r2SCAN+rVV10 run on monoclinic Mo₃I₈ (P2₁/c) finished: volume = 35 Å³/atom
DFT (r2SCAN) run on Ca7Al3N2 (Cmmm) finished: volume = 24 Å³/atom
DFT (r2SCAN) run on CaCu5-type Cu₅Sr (101̄0) surface finished: surface energy = 1.1 J/m2
DD-RSH-CAM run on chalcopyrite ZnSiP2 (I-42d) finished: calculated band gap by DD-RSH-CAM = 2.03 eV [experiment: band gap 2.2 eV (approximate value)]
rev-vdW-DF2 run on monoclinic AlYSe₃ (Pm) finished: density = 4.23 g/cm³, energy above competing phases = 36 meV/atom
r2SCAN+rVV10 run on GdBr2Cl (C2/m), (001) surface finished: adsorption energy of CO by the try's functional = -0.08 eV, length of the adsorbed CO's bond = 1.127 Å
r2SCAN+U, at the ground state's structure run on RbGdCdSe3 (Cmcm) finished: estimated depth of Ce³⁺'s 5d level below the conduction band = 0.08 eV
r2SCAN+rVV10 run on tetragonal ordered Mg₀.₅Cd₀.₅SiP₂ (110) surface (I4̄) finished: surface energy = 1.0 J/m2
r2SCAN+U, scaled to measurement run on wurtsalt ZrZnN₂ finished: energy of Mn²⁺'s emission from r2SCAN+U = 1.89 eV
r2SCAN+rVV10 run on Rb6HgSe4 (P63mc) finished: magnetic moment = 0.0 μB/atom
DFT (r2SCAN) run on tetragonal V₄C (I4₁/amd) finished: surface energy of the lowest termination of the easiest face at the C-rich limit = 2.71 J/m², work function of the lowest termination of the easiest face at the C-rich limit = 4.73 eV
a Pourbaix diagram (r2SCAN, with tabulated energies of ions and oxides) run on Fe4Ga (I4/m), pH: 7 finished: driving force to decompose in water at pH 7 and 0 V = 0.64 eV per atom, share of its atoms other than O and H that dissolve or leave as gas at pH 7 and 0 V = 80 %, volume of the solids with oxygen that it turns into at pH 7 and 0 V, over its own = 0.4